Sn4S7Se in Pm, P substituting for S (site 5 of 5), 7.14% P; PBE+D3(BJ); lattice constant a: 5.581 Å; lattice constant b: 7.443 Å; lattice constant c: 6.447 Å; mean distance from the doped site to its 3 nearest neighbours: 2.602 Å; change in volume per atom: -2.658 %
ThWB4 in Cmmm, tungsten-site tantalum (Ta_W), 1 in 4; r2SCAN; lattice constant a: 7.532 Å; lattice constant b: 9.675 Å; lattice constant c: 3.775 Å; mean distance from the doped site to its 11 nearest neighbours: 2.464 Å; change in volume per atom: 0.825 %
NaNO2 in Imm2; r2SCAN; lattice constant a: 3.457 Å; lattice constant b: 5.383 Å; lattice constant c: 5.498 Å; density: 2.240 g/cm³; mean distance to the nearest neighbour: 1.555 Å; shortest distance between two atoms: 1.266 Å; vs measured: a = 3.665, b = 5.358, c = 5.67 Å (diffraction, on the paper's own axes), density 2.168 g/cm³ (body-centered orthorhombic)
Heusler TiAlRu2 in Fm-3m, Ag substituting for Ru, 1 in 16; PBEsol; lattice constant a: 6.040 Å; mean distance from the doped site to its 8 nearest neighbours: 2.688 Å; change in volume per atom: 0.757 %
WMoO6 in P4mm, Ta substituting for Mo, 1 in 4; PBE; lattice constant a: 5.346 Å; lattice constant c: 4.055 Å; mean distance from the doped site to its 5 nearest neighbours: 1.936 Å; change in volume per atom: 0.545 %
Ir2PtNiSi4 in Pm, Sb substituting for Si (site 2 of 4), 1 in 16; PBE; lattice constant a: 5.461 Å; lattice constant b: 3.529 Å; lattice constant c: 6.039 Å; mean distance from the doped site to its 8 nearest neighbours: 2.682 Å; change in volume per atom: 2.228 %
MgHgZn3S5 in Cm; PBEsol; lattice constant a: 6.739 Å; lattice constant b: 3.891 Å; lattice constant c: 16.20 Å
Mg3ZnO4 in P21/m; PBE; lattice constant a: 5.224 Å; lattice constant b: 3.022 Å; lattice constant c: 10.02 Å
HfTe2 in P-3m1, hafnium-site indium (In_Hf), 1 in 9; PBE+D3(BJ); lattice constant a: 3.924 Å; lattice constant c: 6.527 Å; mean distance from the doped site to its 6 nearest neighbours: 2.958 Å; change in volume per atom: 1.867 %
ThTe2I2 in C2/m; r²SCAN+D3(BJ); lattice constant a: 7.686 Å; lattice constant b: 14.43 Å; lattice constant c: 7.788 Å; density: 6.087 g/cm³; mean distance to the nearest neighbour: 2.992 Å; β of the conventional cell: 110.6 °; vs measured: a = 7.642, b = 14.336, c = 7.727 Å (diffraction, on the paper's own axes)
LiAg2 in P-3m1; PBE; lattice constant a: 2.926 Å; lattice constant c: 6.856 Å; density: 7.274 g/cm³; mean distance to the nearest neighbour: 2.774 Å; shortest distance between two atoms: 2.774 Å
Mg2CdZnO4 in Pm, Li substituting for Zn, under -1% of biaxial strain in the (001) plane (on the ordered crystal's own axes), 1 in 4; PBEsol; lattice constant a: 5.273 Å; lattice constant b: 3.291 Å; lattice constant c: 5.874 Å; mean distance from the doped site to its 4 nearest neighbours: 2.041 Å; change in volume per atom: -0.129 %